Computed values

Task: estimate the DFT-PBEsol result for zinc-blende ZnS (biaxially strained by +1% in the (001) plane) (remark: without LO-TO splitting).
Answer: ω_max(Γ) 279 cm^-1
Experiment gives unstrained ZnS (F-43m) a highest zone-centre phonon of 277 cm⁻¹ (Raman scattering at room temperature).

Task: estimate the PET-OMat-S (machine-learned potential) result for CdZnO2 in P-4m2, #115.
Answer: K0 108 GPa

Task: estimate the PBE+D3(BJ) result for Tl2Al2SSe3 in P3m1, #156 (-1.6% axial strain in the [1-100] direction) (remark: doubtful).
Answer: directional harmonic mean hole mass ⟨1/mh*⟩⁻¹ 0.407 mₑ

Q: What does DFT-HSE06 give for SnSi11 in Cm (at 8 GPa) (remark: doubtful: the step to a band edge, which was taken from another method's bands, may not hold here)?
A: The calculated band gap is 0.43 eV.

Task: estimate the optB88-vdW result for BiSeS in C2/m.
Answer: directional harmonic mean hole mass ⟨1/mh*⟩⁻¹ 0.450 mₑ

Task: estimate the PET-MAD-S 1.6 (machine-learned potential) result for Ge3SSeTe in P3m1 (remark: doubtful: it relaxed to a cell whose proportions differ from the given one's by over 8%).
Answer: K0 32 GPa

Q: What does SevenNet-l3i5 (machine-learned potential) give for WRu2Al in Fm-3m?
A: The K0 is 245 GPa.

Q: What does LAK give for Pd3Cu3Sb2 in Pmm2, #25 (remark: doubtful: it includes the strain energy of another functional's geometry)?
A: The E_f is -0.09 eV per atom.

Q: What does DFT-r2SCAN give for ZrTiS4 in P-4m2, #115?
A: The E_f is -1.33 eV per atom.

Task: estimate the DFT-PBE result for Sr3Zr2HfO9 in P4/mmm, #123.
Answer: E_f -3.31 eV per atom

Q: What does DFT-PBEsol give for NbTaSi2 in P4/mmm, #123?
A: The D(E) averaged from about 0.2 eV below to about 0.2 eV above EF is 0.630 states/eV per atom, the average Fermi velocity is 5.503 10⁵ m/s, the Voigt–Reuss–Hill shear modulus is 65.81 GPa, the polycrystalline Young's modulus (Hill) is 174.5 GPa, the c11 is 254.5 GPa and the c12 is 198.6 GPa.

Task: estimate the PBE+SOC result for MoSeTe in P6_3mc, #186.
Answer: calculated Eg (direct) 1.209 eV

Q: What does DFT-PBEsol give for LuScO3 in R3m, #160 (+3% [0001] uniaxial strain, lateral dimensions fixed)?
A: The lowest ω_opt(Γ) (< 0 if imaginary) is 114.0 cm^-1.

Q: What does DFT-PBEsol give for Cd2ZnTe3 in P3m1, #156 (biaxially strained by -1.2% in the (0001) plane)?
A: The strain energy Es is 2.433 meV atom⁻¹ and the average in-plane normal stress (+ tensile, − compressive) is -0.925 GPa.

Task: estimate the DFT-PBEsol result for rock-salt SrO in Fm-3m, #225 (+1% axial strain in the [001] direction).
Answer: strain energy Es 0.763 meV atom⁻¹ and tension-positive uniaxial stress 1.556 GPa

Q: What does WC give for Sc2V2PtCu in P4/mmm, #123 (pressurized to 4 GPa)?
A: The calculated band gap is 0.00 eV.

Task: estimate the DFT-PBE result for RuNiAg2 in P4/mmm, #123.
Answer: D(E) averaged from about 0.2 eV below to about 0.2 eV above EF 1.138 states/eV per atom, average Fermi velocity 2.753 10⁵ m/s, spin polarization near the Fermi level -32.36 % and largest single-site spin moment (m_max) 1.289 μ_B

Q: What does DFT-HSE06 give for cattierite (CoS2) (pressurized to 3 GPa)?
A: The calculated band gap is 0.00 eV.
As measured, CoS2 (Pa-3) at ambient pressure has a band gap of 0 eV (a metal, no gap).

Task: estimate the GW (G0W0 from PBE) result for CuAu-ordered GaAlN2 in P-4m2 (at 12 GPa).
Answer: calculated Eg (direct) 4.800 eV

Q: What does GFN1-xTB (tight binding) give for Ga4AsP3 in P-43m, #215 (-2.4% axial strain in the [110] direction)?
A: The strain energy Es is 4.145 meV atom⁻¹ and the tension-positive uniaxial stress is -2.478 GPa.

Q: What does DFT-PBE give for cubic ZrN?
A: The D(E) averaged from about 0.2 eV below to about 0.2 eV above EF is 0.330 states/eV per atom and the average Fermi velocity is 10.23 10⁵ m/s.

Task: estimate the AM05 result for AuAgCd2Pb2 in F222, #22.
Answer: mean atomic volume 23.2 Å³/atom

Task: estimate the rSCAN result for MnZr2Al in Fm-3m, #225.
Answer: total magnetic moment per atom 0.98 μB/atom

Q: What does DFT-PBE give for HfMo5CN5 in P3m1, #156?
A: The mean atomic volume is 10.4 Å³/atom.

Task: estimate the DFT-PBEsol result for CaMg2Sb2 in P-3m1 (-1.2% uniaxial strain along [1-100]).
Answer: mean atomic volume 27.6 Å³/atom
As measured, unstrained CaMg2Sb2 (P-3m1) has a volume of 28.51 Å³/atom (diffraction).

Q: What does PBE+U give for KNiGaF6 in Imma?
A: The total magnetic moment per atom is 0.00 μB/atom.

Task: estimate the DFT-PBE result for a freestanding sheet of WMoS2Se2 (+3.2% in-plane biaxial strain) (remark: doubtful).
Answer: CBM depth below vacuum 4.19 eV

Q: What does PET-OMat-S (machine-learned potential) give for Ga6Se7 in P2_1/m, #11 (pressurized to 4 GPa)?
A: The mean atomic volume is 20.9 Å³/atom.

Task: estimate the WC result for B11 TiAg in P4/nmm (at 6 GPa) (remark: doubtful).
Answer: D(E) averaged from about 0.2 eV below to about 0.2 eV above EF 0.501 states/eV per atom and average Fermi velocity 3.510 10⁵ m/s

Q: What does DFT-PBE give for a freestanding sheet of CdF2 (uniaxial strain of +0.8% parallel to the shortest primitive vector)?
A: The CBM depth below vacuum is 4.93 eV.

Task: estimate the HSEsol result for PbGe4Se3Te2 in R3m, #160.
Answer: calculated band gap 0.70 eV

Q: What does PET-MAD-S 1.6 (machine-learned potential) give for Sc2GaN3 in P-3m1, #164 (-2.4% axial strain in the [11-20] direction) (remark: without LO-TO splitting)?
A: The ω_max(Γ) is 710 cm^-1.